Q: What does MACE-MPA-0 (machine-learned potential) give for the cadmium zinc oxide CdZn₂O₃ (Cmc2₁, No. 36) (-2% (001) biaxial strain)?
A: The cell volume per atom is 13 Å3/atom.

Q: What does LDA give for Al₂AsP (P3m1, No. 156)?
A: The crystal density is 3.117 g/cc, the average distance from each atom to its closest neighbor is 2.387 Å, the a-axis length is 3.911 Å, the unit-cell parameter c is 12.86 Å and the mean distance between the phosphorus site and the 4 closest atoms is 2.377 Å.

Task: estimate the PBEsol result for PtNi₃ intermetallic (Pmmm, No. 47) ([010] axis strained uniaxially by +2.4%).
Answer: computed band-gap energy 0.0 eV

Q: What does PBE+U give for B₃MgNiO₇ (Cmme, No. 67)?
A: The a-axis length is 7.861 Å, the lattice parameter b is 11.70 Å and the unit-cell parameter c is 4.445 Å.

Task: estimate the PBE+U result for CaCuMnF6 (P-31c).
Answer: cell volume per atom 14 Å3/atom

Task: estimate the r2SCAN result for Hf2Ti3N5 (Immm) (-1.6% biaxial strain in the (001) plane).
Answer: density of states within about 0.2 eV of the Fermi energy 0.351 states/eV per atom, strain-induced change in total energy 9.792 meV/atom and mean in-plane stress (negative in compression) -9.660 GPa

When GaN (Fm-3m) is measured, the bulk modulus is 208 GPa (NaCl type, bulk material, high-pressure phase, high-pressure X-ray diffraction).
Task: estimate the GFN1-xTB (tight binding) result for rock-salt GaN (Fm-3m).
Answer: bulk modulus B0 118 GPa

Task: estimate the LDA result for ZrTiS4 (P-4m2).
Answer: cell volume per atom 18 Å3/atom

Task: estimate the rVV10 result for the tungsten phosphide WP₂ (C2/m, No. 12) (remark: doubtful: it includes the strain energy of another functional's geometry).
Answer: enthalpy of formation -0.2 eV/atom

Q: What does PBE+U give for NaMnO2 (P2/c) (-2.4% biaxial strain in the (010) plane)?
A: The net spin moment is 0.0 Bohr magnetons per atom.

Q: What does r2SCAN give for RuIrO4 (P-421m) (+3% biaxial strain in the (110) plane)?
A: The strain perpendicular to the (110) plane is -1.411 %.

Q: What does LAK give for the gallium aluminum nitride Ga₅AlN₆ (P3m1, No. 156)?
A: The cell volume per atom is 12 Å3/atom.

Q: What does PBE give for Mo3W5N8 (Cm)?
A: The cell volume per atom is 10 Å3/atom.

Q: What does SevenNet-l3i5 (machine-learned potential) give for Sr2ZrSnO6 (Pmna)?
A: The cell volume per atom is 14 Å3/atom.

Task: estimate the Stillinger-Weber (force field) result for CdHgZn6S8 (P3m1).
Answer: lowest optical phonon frequency at Γ (imaginary shown as negative) 27.70 cm⁻¹

Task: estimate the WC result for a sheet of PtS2 (on the lattice of PtSe2).
Answer: E_vac − E_VBM 6.2 eV

Q: What does PBEsol give for the tantalum oxide Ta₂O₅ (Cm, No. 8)?
A: The harmonic mean of the directional hole effective masses is 2.165 m_0.

Task: estimate the PBEsol result for MnFe₂Pd₄Pt₅ intermetallic (Pmm2, No. 25) (constrained to the MnFe₂Pd₄Ni₅ lattice).
Answer: net spin moment 1.0 Bohr magnetons per atom

Task: estimate the GLLB-SC result for Al₄As₃P (Cm, No. 8) (-1.5% (001) biaxial strain).
Answer: average electron effective mass 0.35 m_0

Measurements on unstrained AuSb2 (Pa-3) find a band gap of 0 eV (a metal, no gap).
Q: What does PBEsol give for the gold antimonide AuSb₂ (Fm3̄m, No. 225) (constrained to the AuGa₂ lattice)?
A: The computed band-gap energy is 0.0 eV.

Q: What does LDA give for CNTiV (P4/mmm, No. 123)?
A: The cell volume per atom is 9 Å3/atom.

Task: estimate the WC result for TaMoC2 (P4/mmm).
Answer: enthalpy of formation -0.3 eV/atom

In the lab, unstrained SiC (24-layer polytype, R3m) shows a volume of 10.37 Å³/atom (diffraction).
Q: What does SevenNet-l3i5 (machine-learned potential) give for SiC (R-3m) (-1.6% uniaxial strain along [11-20])?
A: The cell volume per atom is 11 Å3/atom.

Task: estimate the PET-OMat-S (machine-learned potential) result for PtHgPb intermetallic (Imma, No. 74).
Answer: lowest optical phonon frequency at Γ (imaginary shown as negative) -45.44 cm⁻¹